Computed values

Ga3N2P (space group P3m1, No. 156) was studied in PET-OMAD-S (machine-learned potential), where its atomic volume equals 13.9 Å3/atom.
Within AM05, rutile-type MgH2 (uniaxially strained by +1% along [110]) is found to have a strain-induced change in total energy of 0.313 meV atom⁻¹ and a uniaxial stress (tension positive) of 0.971 GPa.
Within PBE+rVV10L, Au5Sn (space group R32) is found to have an electronic density of states near the Fermi level (within about 0.2 eV) of 0.273 states/eV per atom.
GaB3P4 (space group P-43m) was studied in PET-MAD-S 1.6 (machine-learned potential), where its formation energy from the elements equals -0.30 eV atom⁻¹.
Within rSCAN, zinc-blende ZnSe (space group F-43m) is found to have a theoretical band gap E_g of 1.88 eV. In the lab, it shows a band gap of 2.8 eV (0 K).
Within PBEsol, Ga2AlAs3 (space group I-4m2, No. 119) is found to have a theoretical band gap E_g of 0.83 eV.
Within PBEsol, ZnO (space group F-43m) (-1.5% uniaxial strain along [111]) is found to have a theoretical band gap E_g of 0.60 eV. Measurements on unstrained ZnO (zinc blende, F-43m) find a band gap of 3.27 eV.
Within GLLB-SC, scheelite CaWO4 (remark: doubtful) is found to have a m_h* (harmonic average over directions) of 2.230 m0.
Within PBEsol, CdHgS2 (space group P3m1, No. 156) is found to have a crystal density of 6.220 g cm⁻³, a ⟨d_NN⟩ of 2.534 angstrom, a lattice parameter along the a axis of 4.150 angstrom, a unit-cell edge length c of 6.751 angstrom and an average distance from the S site to its 4 nearest neighbors of 2.538 angstrom.
Within rev-vdW-DF2, CaPbS2 (space group P4/mmm, No. 123) (remark: doubtful) is found to have an energy of mixing ΔE_mix (reference states: CaS and PbS, both in space group Fm-3m) of 34.20 meV atom⁻¹.
Within PBEsol, CuAu-ordered GaAlN2 (space group P-4m2, No. 115) (under biaxial strain of -0.5% in the (001) plane) (remark: doubtful) is found to have an average in-plane normal stress (+ tensile, − compressive) of -1.482 GPa.
Within PET-MAD-S 1.6 (machine-learned potential), NbRu2Ir (space group P4/mmm, No. 123) is found to have an atomic volume of 14.6 Å3/atom.
TiAgCuAl (space group P4mm, No. 99) was studied in PBEsol, where its K_0 equals 130 GPa.
Within GW (G₀W₀@PBE), In2GaN3 (space group I4/mmm, No. 139) is found to have a theoretical minimum direct energy gap of 1.573 eV.
Within PBEsol, cubic Rb2Te is found to have a K_0 of 13 GPa.
Within PBEsol, 2H-Si (+3% (10-10) biaxial strain, out-of-plane dimension fixed) (remark: doubtful: the gap is so narrow that the bands may be crossed or inverted) is found to have a theoretical minimum direct energy gap of 0.801 eV. Measurements on unstrained Si (phase not stated) find a smallest direct gap of 3.4 eV (4.2 K, at Γ point).
Within PBEsol, LuAuGe (space group P6_3mc, No. 186) (remark: doubtful) is found to have an electronic density of states near the Fermi level (within about 0.2 eV) of 0.140 states/eV per atom.
NiSn2 (space group P-3m1, No. 164) was studied in MACE-MPA-0 (machine-learned potential), where its formation energy from the elements equals -0.04 eV atom⁻¹.
MgZnF4 (space group I4_1md, No. 109) was studied in PBE, where its energy of mixing ΔE_mix (reference states: MgF2 and ZnF2, both in space group P42/mnm) equals 1.495 meV atom⁻¹.
Ru2GeHf (space group P4/mmm, No. 123) was studied in PBE (remark: without LO-TO splitting), where its highest Γ-point phonon frequency equals 227 cm⁻¹.
CsCl-type RhAl was studied in WC, where its electronic density of states near the Fermi level (within about 0.4 eV) equals 0.322 states/eV per atom.
Within EAM (force field), face-centered cubic Ag (under biaxial strain of -3% in the (001) plane) is found to have a strain-induced change in total energy of 11.02 meV atom⁻¹ and an average in-plane normal stress (+ tensile, − compressive) of -3.770 GPa.
Within PBEsol, α-B6O (under biaxial strain of -2% in the (0001) plane) (remark: doubtful) is found to have a m_h* (harmonic average over directions) of 0.552 m0.
Within LDA, rocksalt NaCl (under biaxial strain of -1.5% in the (001) plane) is found to have an atomic volume of 20.1 Å3/atom. As measured, unstrained NaCl (Fm-3m) has a volume of 21.99 Å³/atom (293 K, diffraction).
ScAg2Al (space group Fm-3m) was studied in PBEsol, where its electronic density of states near the Fermi level (within about 0.2 eV) equals 0.397 states/eV per atom, its average electron speed at the Fermi level equals 5.892 10⁵ m/s, its G_VRH equals 32.33 GPa, its Young's modulus (Voigt–Reuss–Hill average) equals 88.15 GPa, its elastic constant C11 equals 124.2 GPa and its elastic constant C12 equals 98.87 GPa.
Within r2SCAN, Ta2RuCu (space group I4/mmm, No. 139) is found to have an electronic density of states near the Fermi level (within about 0.2 eV) of 0.669 states/eV per atom, an average electron speed at the Fermi level of 4.935 10⁵ m/s, a G_VRH of 58.43 GPa, a Young's modulus (Voigt–Reuss–Hill average) of 161.6 GPa, an elastic constant C11 of 254.4 GPa and an elastic constant C12 of 231.1 GPa.
α-Ti was studied in PBEsol, where its electronic density of states near the Fermi level (within about 0.2 eV) equals 1.064 states/eV per atom, its average electron speed at the Fermi level equals 2.761 10⁵ m/s, its polarization-averaged intraband plasma energy equals 3.945 eV, its Drude ħω_p (ab-plane component) equals 3.912 eV, its free-carrier plasma energy in the c direction equals 4.008 eV and its orientation-averaged ρλ product equals 11.36 10⁻¹⁶ Ω m². Measurements on it find a plasma energy of 2.52 eV (Drude fit by eye to infrared optical constants).
rock-salt CsF (space group Fm-3m) (at 6 GPa) was studied in LDA, where its atomic volume equals 21.5 Å3/atom. Measurements on CsF (Fm-3m) at ambient pressure find a volume of 27.11 Å³/atom (diffraction).
Within GW (G₀W₀@PBE), Al2AsSb (space group P-4m2) (-0.75% biaxial strain in the (001) plane) is found to have a theoretical minimum direct energy gap of 1.338 eV.
Within PBEsol, ε-FeSi (remark: without LO-TO splitting) is found to have a highest Γ-point phonon frequency of 482 cm⁻¹. In the lab, it shows a highest zone-centre phonon of 436 cm⁻¹ (cubic B20, Raman scattering).
ScGaN2 (space group R-3m) was studied in HSE06, where its theoretical band gap E_g equals 2.69 eV.
Mg4Ag3PdSb4 (space group P-43m, No. 215) was studied in PET-OMAD-S (machine-learned potential), where its formation energy from the elements equals -0.35 eV atom⁻¹.